Formula, Space group, Case, Functional, Remark, Result, measured
VSn₄S₄Se₆, No. 156, -, DFT-LDA, doubtful: it includes the strain energy of another functional's geometry, enthalpy of formation -0.42 eV atom⁻¹, -
C17Fe5NiO16, P-1, -, r²SCAN+rVV10, doubtful: the cell isn't fully relaxed, volume per atom 14.1 Å3/atom, "volume 15.32 Å³/atom (296 K, diffraction)"
HfO₂, No. 137, -1.6% [110] uniaxial strain, PET-OMat-S (machine-learned potential), -, volume per atom 11.1 Å3/atom, unstrained HfO2 (P21/c): volume 11.53 Å³/atom (diffraction)
SeO₂, No. 4, -, DFT-LDA, -, computed minimum direct energy gap 3.194 eV, -
Ti₂PdAuGa₄, No. 38, -, DFT (PBEsol), -, enthalpy of formation -0.43 eV atom⁻¹, -
BaZrPd₂Sb₂, No. 164, -, MACE-MPA-0 (machine-learned potential), without LO-TO splitting, maximum zone-center phonon frequency (no LO-TO splitting) 148 cm^-1, -
CoV, No. 221, -, LAK, -, net spin moment 0.99 μB/atom, -
Sn₂V₂STe₇, No. 156, -, rev-vdW-DF2, -, net spin moment 0.12 μB/atom, -